First-principles data

Formula & Symmetry & Functional & Result & measured \\
\hline
corundum (alumina) & - & Boltzmann equation in r2SCAN & off-diagonal share of the lattice thermal conductivity at 300 K from r2SCAN Boltzmann transport 1.71 %; ratio of κL in the most conductive direction to that in the least conductive at 300 K (Boltzmann transport, r²SCAN) 1.10; lattice thermal conductivity along the least conductive direction at 300 K (BTE, r2SCAN) 34.67 W m-1 K-1; mean relative spectral width of the phonon modes at 300 K from Boltzmann transport theory at the r²SCAN level 0.73 %; r2SCAN BTE lattice thermal conductivity at 300 K, averaged over x, y and z 35.85 W m-1 K-1 & thermal conductivity 30 W/(m K) (300 K) \\
FeAlN2 & Pna21 & Boltzmann equation in r2SCAN & off-diagonal share of the lattice thermal conductivity at 300 K from r2SCAN Boltzmann transport 0.18 %; mean relative spectral width of the phonon modes at 300 K from Boltzmann transport theory at the r²SCAN level 0.36 % & - \\
Cu2CdP8 & C2/c, #15 & Boltzmann equation in r2SCAN+rVV10 & off-diagonal share of the lattice thermal conductivity at 300 K from r2SCAN Boltzmann transport 30.55 %; mean relative spectral width of the phonon modes at 300 K from Boltzmann transport theory at the r²SCAN level 4.57 % & - \\
BeGa2GeN4 & I-4, #82 & Boltzmann equation in r2SCAN+rVV10 & off-diagonal share of the lattice thermal conductivity at 300 K from r2SCAN Boltzmann transport 0.12 %; ratio of κL in the most conductive direction to that in the least conductive at 300 K (Boltzmann transport, r²SCAN) 1.07; lattice thermal conductivity along the least conductive direction at 300 K (BTE, r2SCAN) 74.17 W m-1 K-1; mean relative spectral width of the phonon modes at 300 K from Boltzmann transport theory at the r²SCAN level 0.26 %; average κ_lat (r2SCAN+vdW, 300 K) 77.6 W m-1 K-1 & - \\